Simulation summary

With PBEsol, we obtain for triclinic Mg₂HgSeTe₂ [P1] (remark: doubtful: it relaxed to a cell whose proportions differ from the given one's by over 8%) a cell volume per atom of 31 Å^3/atom.

With r²SCAN+D3(BJ)-ATM, we obtain for triclinic ZrAuCl₆ [P1̄] (-3% equibiaxial strain in (010)) a cell volume per atom of 25 Å^3/atom.

With MS2, we obtain for alpha-TiCr₂ a cell volume per atom of 13 Å^3/atom. When TiCr2 (P63/mmc) is measured, the volume is 14.05 Å³/atom (diffraction).

Calculations on orthorhombic CsH₂I [Pmmn] with rVV10 yield a cell volume per atom of 30 Å^3/atom.

Calculations on monoclinic La₃Y₃Bi₃Te₂Se [Cm] with PBEsol yield a cell volume per atom of 31 Å^3/atom.

With r2SCAN, we obtain for orthorhombic LaAg₂Si₂ [Fmmm] a cell volume per atom of 20 Å^3/atom. When LaAg2Si2 (I4/mmm) is measured, the volume is 19.63 Å³/atom (diffraction).

With optB88-vdW, we obtain for trigonal CsNaPH [P3m1] (under 3 GPa pressure) a cell volume per atom of 24 Å^3/atom.

Calculations on trigonal AgC₂N₃ with r²SCAN+D4 yield a cell volume per atom of 14 Å^3/atom. As measured, AgC2N3 (Pnma) has a volume of 14.53 Å³/atom (diffraction).